First-principles data

compound	symmetry	system	method	result	measured
RuCo3Si4	R3, #146	sheared by +4.5% between the [0001] and [1-100] axes	DFT (PBEsol)	density of states within about 0.2 eV of the Fermi level 0.600 states/eV per atom; spin polarisation near the Fermi level -33.07 %; largest spin moment on one atom 0.244 μB; energy relative to the unstrained cell 7.870 meV/atom; shear stress 5.005 GPa	-
α-Sn	Fd-3m	-	DFT (PBE)	density of states within about 0.2 eV of the Fermi level 0.080 states/eV per atom; shear modulus (Hill average) 20.26 GPa; Young's modulus (Hill average) 51.31 GPa; elastic constant C11 55.90 GPa; elastic constant C12 26.92 GPa; elastic constant C44 25.37 GPa	C11 = 69 GPa (inelastic neutron scattering), C12 = 29.3 GPa (inelastic neutron scattering), C44 = 36.2 GPa (gray tin, 300 K); Sn (I41/amd): Young's modulus = 54.3 GPa (polycrystal, 291 K, cast, static or longitudinal vibrations); Sn (β (tetragonal), I41/amd): shear modulus = 20.6 GPa
Ni2AsBr	P-6m2, #187	10 GPa	DFT (PBEsol)	density of states within about 0.2 eV of the Fermi level 0.540 states/eV per atom; mean Fermi velocity 4.256 10⁵ m/s	-
ZrSb2O	Cmmm, #65	-	DFT (PBEsol)	density of states within about 0.2 eV of the Fermi level 0.678 states/eV per atom	-
ordered Hf0.5Ti0.5Ge	Cmmm, #65	ε_[010] = -1.5%, uniaxial	vdW-DF-C09	density of states within about 0.2 eV of the Fermi level 0.465 states/eV per atom; energy relative to the unstrained cell 1.442 meV/atom; uniaxial stress, positive in tension -1.658 GPa	-
Nb2W2Mo	Cm	-	r2SCAN meta-GGA	density of states within about 0.2 eV of the Fermi level 0.488 states/eV per atom	-
tetragonal lanthanum dicarbide	-	-	revPBE+D3(BJ)	density of states within about 0.2 eV of the Fermi level 0.346 states/eV per atom; mean Fermi velocity 7.152 10⁵ m/s	-
MnFePtNi	Pmmm, #47	(010) in-plane biaxial strain of +2.4%	DFT (PBEsol)	density of states within about 0.2 eV of the Fermi level 1.072 states/eV per atom; mean Fermi velocity 2.951 10⁵ m/s; spin polarisation near the Fermi level -42.72 %; largest spin moment on one atom 3.312 μB	-